Calculated properties

compound & symmetry & theory & result & experimental value \\
\hline
ZnSb2Te4 & R-3m & HSE06 & calculated smallest direct gap 0.60 eV & - \\
La3BeAlS7 & P63 & HSE06 & calculated smallest direct gap 3.27 eV; calculated band gap with SOC 2.99 eV & - \\
delafossite InAgO$_{2}$ & R$\bar{3}$m & HSE06 & calculated smallest direct gap 2.53 eV; calculated band gap with SOC 1.61 eV & smallest direct gap = 3.0 eV (3-layer polytype, powder, diffuse reflectance), band gap = 1.9 eV (α, delafossite) \\
AsS$_{2}$ & C2 & HSE06 & calculated smallest direct gap 2.48 eV & - \\